| Compound | Symmetry | Case | Method | Remark | Result | observed |
|---|---|---|---|---|---|---|
| UFe2P2 (uranium iron phosphide) | P4/nmm | - | MACE-MPA-0 (machine-learned potential) | - | bulk modulus K 173 GPa | - |
| Ag-Al compound AgAl3 | Pmmn | - | SCAN | - | electronic density of states near the Fermi level (within about 0.2 eV) 0.287 states/eV per atom | - |
| Fe-Pd-Ni compound Fe3PdNi12 | P4/mmm | [001], [110] shear strain component = +1.5% | PBEsol | - | electronic density of states near the Fermi level (within about 0.4 eV) 0.997 states/eV per atom; spin polarization P close to the Fermi level -53.55 %; max. atomic spin moment m_s 2.833 μ_B; E_strain 1.100 meV atom⁻¹; τ 2.144 GPa | - |
| CoSc2O (cobalt scandium oxide) | R-3m | -1% uniaxial strain parallel to [0001] | HSEsol | - | calculated electronic band gap 0.0 eV | - |
| Ti4NbN5 | I4/mmm | - | r2SCAN | - | calculated electronic band gap 0.0 eV | - |
| NiCo3Si8 | Cmmm | - | LDA | - | mean atomic volume 12 Å^3/atom | - |
| Ga5AlN2As4 | Cm | - | HSE06 | doubtful: it includes the strain energy of another functional's geometry | heat of formation -0.3 eV/atom | - |
| Ni-In-Sn compound Ni9InSn2 | P4/mmm | - | PET-OMat-S (machine-learned potential) | - | mean atomic volume 13 Å^3/atom | - |
| D03 Cu3Sn | - | under 4 GPa pressure | r2SCAN | - | mean atomic volume 14 Å^3/atom | Cu3Sn (Cmcm) at ambient pressure: volume = 14.29 Å³/atom (293 K, diffraction) |
| SnGa4S7 (tin gallium sulfide) | Pc | - | MACE-MPA-0+D3(BJ) (machine-learned potential) | - | heat of formation -0.8 eV/atom | - |
| HgGe2O5 | P-1 | - | AK13 | doubtful | directional harmonic mean hole mass ⟨1/m_h*⟩⁻¹ 3.306 mₑ | - |
| SbSO | I4/mmm | at 4 GPa | MGGAC | - | electronic density of states near the Fermi level (within about 0.2 eV) 0.065 states/eV per atom | - |